r2SCAN meta-GGA gives Ga2Al2BaO7 (P63/m, No. 176) an elastic constant C33 of 317.6 GPa, an elastic constant C44 of 76.85 GPa, an energy of mixing from BaGa4O7 and BaAl4O7 in the P63/m structure of 17.41 meV/atom, a Poisson's ratio (Hill average) of 0.287, a longitudinal speed of sound in a polycrystal of 7.298 km/s and a transverse speed of sound in a polycrystal of 3.991 km/s. r2SCAN+D3(BJ) predicts that Mg2HgCd2S4Se (Imm2, No. 44) (remark: doubtful: it includes the strain energy of another functional's geometry) has an energy of mixing from Cd3Mg2S4Se and Hg3Mg2S4Se in the Imm2 structure of 1.057 meV/atom. HSE06 hybrid DFT predicts that Sn4Rh3(10-11) (R-3m, No. 166) (film thickness 3.5 Å) (remark: doubtful: it includes the strain energy of another functional's geometry) has a surface energy of 1.0 J/m². vdW-DF-C09 predicts that a neutral Zr vacancy defect (Vac_Zr) in ZrSc2S3 (P63/mmc, No. 194) (pure-element reservoirs, 36-atom supercell) (remark: doubtful: it includes the strain energy of another functional's geometry) has a defect formation energy of 1.6 eV. r2SCAN+SOC gives a Sn substitutional on Ga (Sn_Ga) (4-fold site) in Ga3AgAu4La2 (C222, No. 21) (on 1 of 9 sublattice sites) (remark: doubtful: it includes the strain energy of another functional's geometry) a substitution energy of -0.2 eV. r2SCAN+SOC predicts that a Si substitutional on Ge (Si_Ge) (site 2 of 3) in Sn3Ge5 (Fmm2, No. 42) (on 1 of 20 sublattice sites) (remark: doubtful: it includes the strain energy of another functional's geometry) has a substitution energy of 0.2 eV. PET-OMAD-S (machine-learned potential) predicts that a Ti substitutional on Nb (Ti_Nb) in RuNbZrC (P-6m2, No. 187) (on 1 of 8 sublattice sites) has a substitution energy of -0.4 eV. PET-OMat-S (machine-learned potential) predicts that a neutral Bi vacancy defect (Vac_Bi) (site 2 of 2) in Bi2Na2KRb3 (P3m1, No. 156) (pure-element reservoirs, 32-atom supercell) has a defect formation energy of 2.1 eV. r2SCAN+D3(BJ) gives a N substitutional on S (N_S) (site 1 of 2) in ZrHf3S2Se6 (P3m1, No. 156) (on 1 of 8 sublattice sites) (remark: doubtful) a substitution energy of 1.8 eV. DFT-LDA predicts that a neutral Ga vacancy defect (Vac_Ga) (site 3 of 8) in Ga8Se3S5 (P1, No. 1) (pure-element reservoirs, 32-atom supercell) (remark: doubtful: it includes the strain energy of another functional's geometry) has a defect formation energy of 2.5 eV. SevenNet-0 (machine-learned potential) gives ZrPtGe (P63mc) a volume of 18 Å³ per atom. When ZrPtGe (Pnma) is measured, the volume is 16.91 Å³/atom (295 K, diffraction). HSE06 hybrid DFT predicts that SnAuAs(100) (C2, No. 5) (film thickness 6.7 Å) (remark: doubtful: it includes the strain energy of another functional's geometry) has a surface energy of 0.4 J/m². r2SCAN meta-GGA predicts that the (110) surface of Cs4TlCl5 (I4) (15.1 Å film) has an ionization potential of 5.2 eV. r2SCAN meta-GGA predicts that SrPb3Sb2O (Imm2) has a mean distance from Pb to its nearest neighbour of 2.644 Å. PET-OMAD-S+D3(BJ) (machine-learned potential) gives Be4SiC3N8 (C2, No. 5) a shear modulus (Hill average) of 240.8 GPa, a Young's modulus (Hill average) of 567.8 GPa, a highest zone-centre vibration of the computed cell of 1114 cm⁻¹, an energy of mixing from BeCN2 and BeSiN2 in the I-42d structure of 71.00 meV/atom, a Poisson's ratio (Hill average) of 0.179 and a longitudinal speed of sound in a polycrystal of 13.56 km/s. OFR2 predicts that an Ag substitutional on Zn (Ag_Zn) in LiNbO3-type zinc metatitanate (R3c, No. 161) (Ag doping level: 25%) has a net spin moment of the cell of 0.999 μB and a largest spin moment on one atom of 0.379 μB.